| Formula | Space group | Case | Functional | Remark | Result | lab value |
|---|---|---|---|---|---|---|
| chalcopyrite cadmium silicon arsenide | - | - | r²SCAN | - | static dielectric constant 13.9 | - |
| tetragonal CsAuBr3 perovskite | I4/mmm | - | HSE | - | calculated least direct gap 1.50 eV | band gap = 1.6 eV (optical measurement) |
| alpha-BiBO | - | single point on the r2SCAN geometry | GGA-PBEsol | on the structure from r²SCAN, of the electrons alone, at long wavelengths | refractive index 1.88; birefringence 0.196 | refractive index = 1.7585 (single crystal, least principal value) |
| spinel mercury chromium sulfide | - | - | r2SCAN+rVV10 | - | lattice constant a 10.253 Å | a = 10.237 Å (spinel) |
| zircon-type ytterbium orthophosphate | - | - | vdW-DF2 | - | spin moment of Yb 0.81 μB | - |
| Ni3P | I-4 | - | LAK | - | formation energy -0.34 eV/atom | formation enthalpy = -50.2 kcal/mol (298 K) |
| sodium sulphite (Na2SO3) | P-3 | - | MACE-MPA-0 (a learned potential that was trained on PBE), at its own relaxed structure and not DFT's | - | volume 14.1 Å³/atom | volume = 13.10 Å³/atom (diffraction) |
| defect chalcopyrite cadmium indium telluride | I-4 | - | vdW-DF3-opt2 | - | volume 35.3 Å³/atom | volume = 34.10 Å³/atom (diffraction) |
| gallium antimonide (GaSb) | - | - | revPBE | - | bulk modulus 41 GPa | bulk modulus = 56.4 GPa (at 298 K, from ultrasonic wave velocities) |
| CsCdInTe3 | C2/c | - | HSE | it relaxed far from the starting structure | formation energy -0.78 eV/atom | - |
| BaGd2ZnO5 | Pnma | - | B3LYP | - | lattice constant a 12.602 Å; lattice constant b 5.822 Å; lattice constant c 7.257 Å | a = 7.157, b = 12.494, c = 5.774 Å (orthorhombic green phase (BaY2CuO5 type), (Pbnm setting, x-ray powder Rietveld refinement, on the paper's own axes) |
| Ba3ThSe7 | Imm2 | - | GGA-PBEsol | - | volume 30.6 Å³/atom | - |
| Cs2AgF4 | Cmce | - | r2SCAN+D3 | - | formation energy -2.34 eV/atom | - |
| skutterudite CeOs4P12 | - | - | r2SCANh | - | formation energy -0.76 eV/atom | - |
| layered perovskite distrontium ruthenate | I4/mmm | - | AM05 | - | isotropic shear modulus 66.1 GPa; isotropic Young's modulus 172 GPa; isotropic Poisson's ratio 0.304; elastic constant C11 250 GPa; elastic constant C12 145 GPa; elastic constant C13 73.9 GPa | shear modulus = 66.79 GPa (single crystal, 295 K), C11 = 232 GPa (single crystal, 300 K, resonant ultrasound spectroscopy), C12 = 106 GPa (single crystal, 300 K, resonant ultrasound spectroscopy), C13 = 85 GPa (tetragonal layered perovskite, single crystal, 4 K, resonant ultrasound spectroscopy) |
| lanthanum oxytelluride (La2O2Te) | I4/mmm | single point on the r2SCAN geometry | HSE | - | calculated band gap 2.78 eV | - |